DFT (r2SCAN) predicts that cubic PdCu4Sb in F-43m, no. 216 (+1.12% [001]/[110] shear strain) (remark: without LO-TO splitting) has a highest optical phonon frequency at Γ of 326 cm⁻¹. MS-B86bl predicts that hexagonal W3N in P6322, no. 182 has a N(E) within ~0.2 eV of EF of 0.512 states/eV per atom. BLYP gives trigonal barium metatantalate (BaTa2O6) in P-31m, no. 162 (under biaxial strain of +0.8% in the (0001) plane) a V/N of 16 Å³/atom. DFT-PBEsol gives hexagonal Ta2Zr3VN6 in P-6m2, no. 187 a formation energy from the elements of -1.5 eV/atom. LAK predicts that In2AlPSb2 in Cm has a hole effective mass mh* harmonically averaged over directions of 0.163 m0. DFT-PBEsol gives tetragonal SrIrGa3 in I4mm, no. 107 a bulk modulus of 76 GPa. WC gives trigonal GaBNP in P3m1, no. 156 (under biaxial strain of -3.6% in the (0001) plane) a hole effective mass mh* harmonically averaged over directions of 0.399 m0. PET-OMat-S (machine-learned potential) predicts that tetragonal MoIr2CuAl4 in P4mm, no. 99 has a shear modulus (VRH average) of 73.00 GPa, an E_VRH of 192.2 GPa, an elastic stiffness coefficient c11 of 255.2 GPa, an elastic stiffness coefficient c12 of 143.4 GPa, an elastic stiffness coefficient c13 of 145.1 GPa and an elastic stiffness coefficient c33 of 205.5 GPa. rVV10 gives trigonal MnNiPdO6 in P312, no. 149 a minimum optical phonon frequency ω_min at the Γ point (imaginary modes negative) of 171.6 cm⁻¹. GFN1-xTB (tight binding) gives In3Al2As5 in R3m (+4.5% uniaxial strain along [0001]) (remark: without LO-TO splitting) a highest optical phonon frequency at Γ of 332 cm⁻¹. r2SCAN+rVV10 gives tetragonal PdCu4 in I4/m, no. 87 a V/N of 12 Å³/atom. As measured, PdCu4 (P42/m) has a volume of 12.44 Å³/atom (diffraction). DFT-PBEsol predicts that monoclinic CsHSe3 in P21, no. 4 has a bulk modulus of 10 GPa. hybrid DFT (HSE06) gives zinc blende SiGe (+1.2% [001]/[110] shear strain) a calculated minimum vertical band gap of 2.554 eV, a strain energy per atom of 0.740 meV/atom and a shearing stress of 0.932 GPa. DFT-PBEsol predicts that TaNb2N3 in R32 has an elastic stiffness coefficient c44 of 241.6 GPa, a νH of 0.221, a longitudinal wave velocity of the polycrystalline aggregate of 7.900 km s⁻¹, a transverse sound velocity vt of the polycrystalline aggregate of 4.727 km s⁻¹ and a θD^el of 707.8 K. DFT (r2SCAN) gives monoclinic CaAsPN4 in Cc, no. 9 a V/N of 13 Å³/atom. DFT (r2SCAN) gives tetragonal Na2BaPtO4 in I-4m2, no. 119 a density of 6.020 g/cm^3, an average nearest-neighbor distance of 2.168 Å, a lattice parameter a of 5.925 Å, a c-axis lattice parameter of 6.953 Å and an average distance from the Na site to the atoms in its nearest-neighbour shell of 2.573 Å. HSE12s predicts that InH3 in Immm has a calculated energy gap of 0.0 eV. DFT (r2SCAN) predicts that antiperovskite Er3InN (remark: without LO-TO splitting) has a highest optical phonon frequency at Γ of 366 cm⁻¹. DFT (r2SCAN) predicts that orthorhombic Sn2C3Si3 in Cmm2, no. 35 has a minimum optical phonon frequency ω_min at the Γ point (imaginary modes negative) of -146.6 cm⁻¹. HSE12s gives scheelite-type hafnium orthosilicate (under biaxial strain of +2.4% in the (110) plane) a calculated energy gap of 6.8 eV. When unstrained HfSiO4 (amorphous) is measured, the band gap is 6.0 eV. DFT (r2SCAN) predicts that monoclinic ZnHg2TeSSe in P21, no. 4 has a minimum optical phonon frequency ω_min at the Γ point (imaginary modes negative) of 21.84 cm⁻¹. hybrid DFT (HSE06) predicts that tetragonal ScInN2 in I41/amd, no. 141 (at 10 GPa) has a calculated minimum vertical band gap of 3.186 eV. DFT-PBEsol predicts that orthorhombic BaSr3O8 in Immm, no. 71 has a conduction-band effective mass of 0.60 m0. DFT (r2SCAN) predicts that Pd3Si2 in R-3m has a lattice parameter a of 2.889 Å, a c-axis lattice parameter of 29.70 Å, a density of 8.715 g/cm^3, an average nearest-neighbor distance of 2.472 Å, a shortest Pd–neighbor distance in the first coordination shell of 2.444 Å and a first-shell Pd bond distance (max.) of 2.889 Å. PET-OMat-S (machine-learned potential) predicts that InAl2P2Sb in I-4m2 (remark: doubtful) has a κl,avg (300 K) of 23.16 W/(m·K), a lattice thermal conductivity κ⊥ (normal to c) at room temperature of 26.84 W/(m·K) and an average lattice thermal conductivity of the isotopically pure crystal at room temperature of 23.42 W/(m·K). PBEsol+SOC predicts that WVS3Se in P3m1 has a net magnetic moment μ of 0.1 μB/atom. SCAN gives orthorhombic Ag3Al in Pmm2, no. 25 (remark: doubtful: the k-mesh, or the interpolation on it, may be too coarse) a N(E) within ~0.2 eV of EF of 0.282 states/eV per atom. DFT (r2SCAN) gives tetragonal V6WMo in P4/mmm, no. 123 a lattice parameter a of 4.276 Å, a c-axis lattice parameter of 6.053 Å, a density of 8.783 g/cm^3 and an average nearest-neighbor distance of 2.618 Å. DFT-PBEsol gives tetragonal MgCdZn2Se4 in I-42m, no. 121 (remark: doubtful) an orientationally averaged electronic relative permittivity εr,∞ of 6.703, a κl,avg (300 K) of 6.836 W/(m·K), a lattice thermal conductivity κ⊥ (normal to c) at room temperature of 7.017 W/(m·K), a κph ∥ c at room temperature of 6.475 W/(m·K), an average lattice thermal conductivity of the isotopically pure crystal at room temperature of 7.032 W/(m·K) and a long-wavelength refractive index n∞ averaged over polarisation directions of 2.589. WC predicts that rhombohedral Hf2TaTi3N6 in R32, no. 155 has a N(E) within ~0.4 eV of EF of 0.364 states/eV per atom. DFT-PBEsol gives wurtzite zinc sulphide in P63mc, no. 186 (under biaxial strain of -1% in the (10-10) plane) a V/N of 19 Å³/atom. Measurements on unstrained ZnS (P63mc) find a volume of 19.81 Å³/atom (diffraction). DFT (r2SCAN) predicts that hexagonal RbZnAs in P-6m2, no. 187 has a V/N of 28 Å³/atom.